hexagonal GdInO3
functional: r²SCAN
volume per atom: 14 A^3/atom
lab value: volume 14.27 Å³/atom (273 K, diffraction)

Fe2TiIn (space group Fm-3m), (211) surface
functional: r²SCAN
remark: perhaps lowered by a distortion
surface energy per unit area: 1.5 J/m^2

B2 Nb5 Si1(100) slab (space group I4/mcm, No. 140)
functional: r²SCAN
work function Φ: 3.4 eV

yttrium zirconium silicide Y2Zr3Si4 (space group P21/c, No. 14), (110) surface
functional: r²SCAN
surface energy per unit area: 1.8 J/m^2

niobium iron boride NbFe2B4 (space group Immm, No. 71)
functional: Meep, on r²SCAN
dense-line contrast of the mask: 96.5 %
mask's best-focus shift between two pitches: 5.0 nm

huntite-type LaFe3(BO3)4
functional: r²SCAN+U
bulk modulus K: 174 GPa

orthorhombic perovskite SmGaO3
functional: r²SCAN
crystal density: 7.85 g cm⁻³
energy above the convex hull of competing phases: 13 meV/atom

S1 Sb2 Se2 (space group R-3m, No. 166), start: r²SCAN
functional: G0W0@r²SCAN
smallest direct energy gap from single-shot GW with r²SCAN orbitals and eigenvalues: 0.58 eV
energy of the minimum direct gap above E_g in r²SCAN-based G₀W₀: 0.00 eV
lab value: S1 Sb2 Se2 (alloy, Pnma): band gap 1.25 eV (nanostructure, optical absorption)